Benchmark for NdPdSb2 (P4/nmm)

Lattice constant c. Experiment gives 9.703 Å (diffraction). Calculations give 9.797 Å with DFT (PBEsol).

Volume. In the lab it is 23.91 Å³/atom (diffraction). Calculations give 24.59 Å³/atom with r2SCAN+rVV10 and 24.91 Å³/atom with DFT (r2SCAN).

Lattice constant a. Measurements give 4.44 Å (diffraction). Calculations give 4.386 Å with DFT (PBEsol).